According to HISS, the (10-10) surface of GaF3 (space group R-3c) (7.2 Å film) has an IP of 12.35 eV. At the TM level, neutral interstitial H in MgFeCr3AlO8 (space group R3m, rhombohedral) (28-atom cell, from the pure elements) (remark: not the ground state; doubtful: it includes the strain energy of another functional's geometry) shows an E_f of 1.60 eV. At the AM05 level, a (010) slab of Hf3Se (space group Cmcm, orthorhombic) (10.2 Å film) shows a D(E) averaged from about 0.2 eV below to about 0.2 eV above EF of 1.037 states/eV per atom. According to r²SCAN, AgAu3Sb (space group C2/c) has a D(E) averaged from about 0.4 eV below to about 0.4 eV above EF of 0.320 states/eV per atom. At the GGA-PBEsol level, Pt2Ga2Al (space group P-3m1, trigonal) (remark: without LO-TO splitting) shows a maximum zone-center phonon frequency (no LO-TO splitting) of 319 cm⁻¹. According to r²SCAN+rVV10, Sr incorporated on the Ta sublattice in γ′-TaCo3 (1 in 8) has a D(E) averaged from about 0.4 eV below to about 0.4 eV above EF of 0.946 states/eV per atom. At the HSE level, Re2WNi12 (space group I4/m, tetragonal) shows a D(E) averaged from about 0.4 eV below to about 0.4 eV above EF of 0.484 states/eV per atom and an energy relative to the composition-weighted average of ReNi4 and WNi4 in their I4/m forms of -2.124 meV per atom. According to GGA-PBEsol, F incorporated on the O sublattice (site 5 of 5) in H2CuSeO5 (space group P-1, triclinic) (1 in 20) has a total spin moment ms of the cell of 3 Bohr magnetons and a maximum spin magnetic moment on a single atom of 0.636 Bohr magnetons. At the r²SCAN level, Mg2Ir2Li3Zn (space group C222, orthorhombic) shows a cell volume per atom of 14.2 Å^3/atom. At the r²SCAN level, Al incorporated on the Co sublattice in Ir3Co (space group P-6m2, hexagonal) (1 in 9) shows a ΔE_sub of -1.47 eV. At the HSE12 level, Au substituting for Pt in BaSrPt (space group F-43m) (1 in 8) (remark: doubtful) shows a total spin moment ms of the cell of 3 Bohr magnetons. At the GGA-PBEsol level, the (110) surface of AgAl (space group P4/mmm) (10.1 Å film) shows a vacuum work function of 4.45 eV. At the LDA level, a (100) slab of Nb4Au (space group C2/m, monoclinic) (13.4 Å film) (remark: doubtful: it includes the strain energy of another functional's geometry) shows a specific surface energy of 3.49 J/m2. According to r²SCAN+rVV10, a neutral Sn vacancy (6-fold site) in Co3Sn2 (space group R-3m) (30-atom cell, Co-rich) (remark: doubtful: it includes the strain energy of another functional's geometry) has an E_f of 2.14 eV. According to PBEsol+DMFT, Fe13Ge3 (space group Pm-3m, cubic) has a largest lasting magnetic moment of any d shell in the paramagnetic regime of 2.423 Bohr magnetons and a max. instantaneous d moment of 2.652 Bohr magnetons. According to HSE, Zr3TiFe2As3 (space group Amm2, orthorhombic) has a total magnetic moment per atom of 0.61 μ_B/atom. According to PET-MAD-S 1.6 (machine-learned potential), Cs2TlSb (space group P2_1/m, monoclinic) has a lowest optical phonon frequency at Γ (imaginary shown as negative) of 20.99 cm⁻¹. According to SOGGA11, HfZr3Mn4Rh4Ge4 (space group P-43m) (remark: doubtful: it includes the strain energy of another functional's geometry) has an energy relative to the composition-weighted average of ZrMnRhGe and HfMnRhGe in their F-43m forms of -0.516 meV per atom. According to mBEEF, the (311) surface of Ag (space group Fm-3m) (9.8 Å film) has a vacuum work function of 4.15 eV. Measurements on Ag (Fm-3m) find a work function of 4.74 eV. At the PBEsol+SOC level, CsAlCl4 (space group Pnma, orthorhombic) shows a theoretical widest gap in the density of states around EF of 5.319 eV and a theoretical energy of the lowest unoccupied state relative to the highest occupied state of 5.319 eV. According to LAK, a (001) slab of HfSn2GeO8 (space group Immm, orthorhombic) (10.0 Å film) has an IP of 7.23 eV. At the MS1 level, a neutral Mg vacancy in MgFe3C (space group Pm-3m, cubic) (35-atom cell) (remark: doubtful: the run may have ended in a false, metastable or unconverged electronic or spin state) shows a D(E) averaged from about 0.4 eV below to about 0.4 eV above EF of 0.403 states/eV per atom, an electron spin polarization in an energy window around EF of 14.90 %, a total spin moment ms of the cell of 17.98 Bohr magnetons and a maximum spin magnetic moment on a single atom of 0.996 Bohr magnetons. According to HSE, Sn incorporated on the Ga sublattice in Ba2RuIrGa6 (space group Fm-3m, cubic) (1 in 24) (remark: doubtful: this method may have relaxed the cell to another structure than the given one) has a ΔE_sub of 0.04 eV. At the GGA-PBEsol level, a (101) slab of CoNi4Si10 (space group I4/m, tetragonal) (9.1 Å film) shows a specific surface energy of 1.75 J/m2. According to r²SCAN, In3GaTe3S (space group P1, triclinic) has a D(E) averaged from about 0.4 eV below to about 0.4 eV above EF of 0.371 states/eV per atom. According to GGA-PBEsol, ordered ZnTe0.5S0.5 (space group P-4m2, tetragonal) (remark: doubtful) has an average high-frequency dielectric constant of 7.819 and a n∞ (orientational average) of 2.796. At the LDA level, a neutral native Sn interstitial in ZrSnS3Se (space group Pmn2_1, orthorhombic) (24-atom cell, from the pure elements) (remark: doubtful: it includes the strain energy of another functional's geometry) shows an E_f of -1.32 eV. According to GGA-PBEsol, ordered PbSe0.4Te0.6 (space group R-3m, rhombohedral) (remark: doubtful: it relaxed to a cell whose proportions differ from the given one's by over 8%) has a theoretical energy gap of 0.43 eV. At the AM05 level, ordered In0.6Al0.4P (space group Cm, monoclinic) shows a theoretical energy gap of 1.38 eV. Measurements on In0.6Al0.4P (alloy, P63mc) find a band gap of 2.23 eV (nanostructure, 300 K, photoluminescence). At the GGA-PBEsol level, a (10-10)-oriented slab of Mg5Cu (about 9 Å thick ({11-20} on the underlying hexagonal axes), with Ag for the outermost Mg) shows an average distance from each atom to its closest neighbor of 2.650 Å, a separation of the outermost nuclei along the surface normal of 7.073 Å and a separation between a replacement atom and the closest atom in the rest of the thin film of 2.618 Å. According to HSE, Li2HgBr4 (space group I-4, tetragonal) has a shear modulus (VRH average) of 5.36 GPa, a Young's modulus E in the Hill approximation of 13.91 GPa, a c11 of 15.22 GPa, a c12 of 10.31 GPa, a c13 of 8.98 GPa and a c33 of 15.68 GPa. According to EV93, SrAgIn (space group P-62m, hexagonal) has a D(E) averaged from about 0.2 eV below to about 0.2 eV above EF of 0.596 states/eV per atom.